DFT results

When C15 ZrMo$_{2}$ is calculated with DFT (PBEsol), the cell volume per atom is 17.8 Å³/atom. Measurements on it find a volume of 18.36 Å³/atom (diffraction).

We ran SevenNet-l3i5 (machine-learned potential) on In2GaAlO6 (Cm) (-3.6% biaxial strain in the (100) plane) and found that its cell volume per atom is 11.9 Å³/atom.

When InBN2 (Cm) (+3% uniaxial strain along [010]) is calculated with r2SCAN meta-GGA, the cell volume per atom is 11.5 Å³/atom.

We ran DFT (PBE) on CuCdS$_{2}$ (No. 115) (pressure: 6 GPa) and found that its cell volume per atom is 20.0 Å³/atom.

We ran PET-OMat-S (machine-learned potential) on double perovskite Ba2CdWO6 and found that its cell volume per atom is 15.3 Å³/atom.

We ran DFT (PBE) on VNBr (No. 65) and found that its cell volume per atom is 15.3 Å³/atom.

When Mn$_{5}$FeSn$_{2}$ (No. 38) is calculated with PET-OMat-S (machine-learned potential), the cell volume per atom is 13.9 Å³/atom.

We ran PET-OMat-S (machine-learned potential) on NbCoNiSi$_{2}$ (No. 119) and found that its cell volume per atom is 12.9 Å³/atom.

When Sb$_{4}$S$_{3}$Se$_{3}$ (No. 10) is calculated with r²SCAN+rVV10, the cell volume per atom is 26.2 Å³/atom.

We ran DFT-LDA on PbHfCSe (P3m1) and found that its cell volume per atom is 21.5 Å³/atom.

We ran DFT (PBE) on Sr$_{2}$Fe$_{2}$OS$_{2}$F$_{2}$ (No. 139) (+2% strain applied along the [100] axis) and found that its cell volume per atom is 16.6 Å³/atom. As measured, unstrained Sr2Fe2OS2F2 (I4/mmm) has a volume of 16.32 Å³/atom (293 K, diffraction).

We ran MACE-MPA-0 (machine-learned potential) on Pt$_{3}$Pd$_{5}$Ge$_{8}$ (No. 6) (+0.5% equibiaxial strain in (100)) and found that its cell volume per atom is 16.7 Å³/atom.